Ho2CF2 [#164] | r2SCAN | volume: 14.3 A^3/atom
La2CuSn [#11] | r2SCAN | volume: 29.2 A^3/atom
Mg2FeO3 [#2] | r2SCAN+U | volume: 9.6 A^3/atom
WAl6Ge [Pm-3] | r2SCAN | volume: 15.6 A^3/atom
FeInGaF6 [#5] | r2SCAN+U | volume: 16.3 A^3/atom
ordered Zr1.5Ti0.5Cu [#99] | r2SCAN | volume: 18.2 A^3/atom
V12AuGe3 [#47] | r2SCAN | volume: 13.7 A^3/atom
Cs4NpO5 [#79] | r2SCAN+U | volume: 24.1 A^3/atom
Ca2AgGa5 [#63] | r2SCAN | volume: 20.5 A^3/atom
Sr2LaPd [#129] | r2SCAN | volume: 42.1 A^3/atom
In2VBr5 [#42] | r2SCAN+U+rVV10 | volume: 34.6 A^3/atom
ScCu2In [#194] | r2SCAN | volume: 16.8 A^3/atom; vs experiment: ScCu2In (Fm-3m): volume 16.09 Å³/atom (diffraction)
NbVO4 [#14] | r2SCAN+U | volume: 11.0 A^3/atom
HfFe6Ge4Si2 [#191] | r2SCAN | volume: 13.3 A^3/atom
Cs4ScPu3S8 [#166] | r2SCAN+rVV10 | volume: 28.9 A^3/atom
RbAgMnCl4 [#11] | r2SCAN+U+rVV10 | volume: 26.7 A^3/atom
K2CrPu2Se6 [C2/m] | r2SCAN+rVV10 | volume: 29.4 A^3/atom
BaEuAu2As2 [#164] | r2SCAN+rVV10 | volume: 25.0 A^3/atom
Eu2TeI2 [#166] | r2SCAN+rVV10 | volume: 39.8 A^3/atom
C15H13Cl3N3NdO [#2] | r2SCAN+rVV10 | volume: 11.2 A^3/atom
Hf3Ti2Pt3 [#193] | r2SCAN | volume: 18.0 A^3/atom
Ce2Co15Ga2 [#166] | r2SCAN | volume: 13.0 A^3/atom
Na2BaCrO4 [I-42m] | r2SCAN+U | volume: 14.8 A^3/atom
LiAg(NO3)2 [#15] | r2SCAN | volume: 11.6 A^3/atom
RbMgBi [#129] | r2SCAN+rVV10 | volume: 35.2 A^3/atom
SrZnOSe [#19] | r2SCAN | volume: 20.3 A^3/atom
MgPdAu [#8] | r2SCAN | volume: 16.3 A^3/atom
Mg8PdIn2 [#71] | r2SCAN | volume: 21.4 A^3/atom
YScCuZn [#216] | r2SCAN | volume: 19.8 A^3/atom
KAuNpTe3 [#63] | r2SCAN+rVV10 | volume: 31.9 A^3/atom
MgCrCl4 [#15] | r2SCAN+U+rVV10 | volume: 22.3 A^3/atom
Zr2Co3Cu4 [#69] | r2SCAN | volume: 13.4 A^3/atom